crystal	symmetry	system	method	remark	result	experiment
WMoO6	P21/m	-1% biaxial strain in the (001) plane	rVV10	-	calculated energy gap 1.15 eV	-
hexagonal SiGe	P63mc, no. 186	ε_biax = -4.5% in the (0001) plane	GGA-PBEsol	-	mean atomic volume 19.9 Å^3/atom	-
β-Nb2N	P-31m, no. 162	ε_biax = +1.2% in the (0001) plane	PET-OMAD-S (machine-learned potential)	-	mean atomic volume 13.4 Å^3/atom	-
cubic BiPtY	F-43m, no. 216	+1% axial strain in the [111] direction	PET-MAD-S 1.6+D3(BJ) (machine-learned potential)	-	min. optical phonon freq. at Γ (imag. as negative) 111.0 1/cm	-
cubic MgSr	Pm-3m, no. 221	under an applied pressure of 2 GPa	WC	-	near-Fermi-level density of states (DOS, window half-width ≈ 0.2 eV) 0.835 states/eV per atom; Fermi-surface average of vF 4.674 10⁵ m/s	-
Ba3Ti2SnO9	Amm2	-	SevenNet-l3i5 (machine-learned potential)	-	mean atomic volume 13.7 Å^3/atom	-
hexagonal Rh3Ru7	P-6m2, no. 187	-	r2SCAN meta-GGA	-	mean atomic volume 13.6 Å^3/atom	-
L12 Pt3Fe	Pm-3m, no. 221	-	AM05	not the ground state	mean atomic volume 14.2 Å^3/atom	volume = 14.42 Å³/atom (diffraction)
wurtzite SiC	-	initially wurtzite	GGA-PBEsol	-	θD^el 1136 K	SiC (3C, F-43m): Debye temperature = 1200 K (quoted as acoustic-phonon Debye temperature, approximate)
orthorhombic Al6InPAs6	Imm2, no. 44	constrained to the GaAl6PAs6 lattice	WC	-	harmonic mean of the directional hole effective masses 0.261 m₀	-
hexagonal InAuNi	P63/mmc, no. 194	-	GGA-PBE	-	near-Fermi-level density of states (DOS, window half-width ≈ 0.2 eV) 0.561 states/eV per atom	-
monoclinic GeSi3	C2, no. 5	-	GGA-PBE	-	near-Fermi-level density of states (DOS, window half-width ≈ 0.2 eV) 0.100 states/eV per atom	-
trigonal TiMoS4	P-3m1, no. 164	-	DFT-LDA	-	near-Fermi-level density of states (DOS, window half-width ≈ 0.4 eV) 0.228 states/eV per atom	-
In3Ga2AlP6	Cm	-	PET-MAD-S 1.6 (machine-learned potential)	-	VRH shear modulus G 39.23 GPa; isotropic Young's modulus in the Voigt–Reuss–Hill (VRH) scheme 99.55 GPa; νH 0.269; Vickers hardness HV from an empirical formula 5.924 GPa; longitudinal wave velocity of the polycrystalline aggregate 5.433 km s⁻¹; transverse elastic wave velocity in the polycrystal 3.054 km s⁻¹	-
monoclinic TaY2PO8	Cm, no. 8	constrained to the Ce2TaPO8 lattice	HSE06+D3(BJ)	-	calculated energy gap 4.13 eV	-
trigonal Al2InAs3	P3m1, no. 156	constrained to the InAl2Sb3 lattice	GGA-PBE	-	K0 16 GPa	-
orthorhombic Ni2GeSi	Pmc21, no. 26	+4.5% shear, axes [010] and [001]	GGA-PBE	-	mean NN distance 2.314 angstrom; min. Si–1NN distance 2.262 angstrom; longest Si–X distance (X = first-shell neighbor) 2.807 angstrom	-
Li2CoTiO4	P-1	-	GGA-PBE	-	net magnetization 0.38 μB per atom	-
InTe	-	2D sheet, constrained to the InSe lattice	HSE06@PBE	-	calculated energy gap 1.74 eV	-
tetragonal Pb2Ti2Ca	P4/nmm, no. 129	under an applied pressure of 2 GPa	GGA-PBEsol	-	calculated energy gap 0.00 eV	-
Mo3Ag	Pm-3m	-	GGA-PBEsol	-	K0 244 GPa	-
rhombohedral CuAl	R-3m, no. 166	-	GGA-PBE	-	near-Fermi-level density of states (DOS, window half-width ≈ 0.2 eV) 0.309 states/eV per atom; Fermi-surface average of vF 9.868 10⁵ m/s	-
tetragonal CoAl2	P4/mmm, no. 123	-	r2SCAN meta-GGA	-	near-Fermi-level density of states (DOS, window half-width ≈ 0.4 eV) 0.394 states/eV per atom	-
monoclinic MnMgSe2	Cm, no. 8	constrained to the MgMnS2 lattice	SCAN	-	net magnetization 1.25 μB per atom	-
In2S3	-	2D sheet, constrained to the Sb2S3 lattice	TPSS	-	calculated minimum direct energy gap 1.938 eV	-
tetragonal Co2Sr2O5	P4/mmm, no. 123	spin-polarized, FM	HSEsol	-	maximum local spin moment 2.995 Bohr magnetons	SrCoO2.5 (Ima2): ordered moment = 3.12 μB (for Co, give or take 0.13, the larger of two, on the octahedral site, at 10 K, by neutron diffraction, on a powder)
SnSSe	-	2D sheet	HSE03	doubtful	ionization energy 6.42 eV	-
cubic ReZnPb2O6	Fm-3m, no. 225	-	GGA-PBE	-	near-Fermi-level density of states (DOS, window half-width ≈ 0.2 eV) 0.400 states/eV per atom; spin polarisation near the Fermi level 40.80 %; maximum local spin moment 0.471 Bohr magnetons	-
trigonal Cd2SSe	P3m1, no. 156	ε_biax = -0.5% in the (0001) plane	PET-OMat-S+D3(BJ) (machine-learned potential)	-	mean atomic volume 26.8 Å^3/atom	-
hexagonal VN	P63/mmc, no. 194	-	DFT-LDA	-	near-Fermi-level density of states (DOS, window half-width ≈ 0.2 eV) 0.393 states/eV per atom; Fermi-surface average of vF 2.832 10⁵ m/s	-
cubic AgBa2O6I	Fm-3m, no. 225	under an applied pressure of 3 GPa	MACE-MPA-0 (machine-learned potential)	-	mean atomic volume 15.3 Å^3/atom	-
tetragonal NbLuO4	P-4m2, no. 115	under an applied pressure of 7.5 GPa	GGA-PBE	-	calculated minimum direct energy gap 2.011 eV	-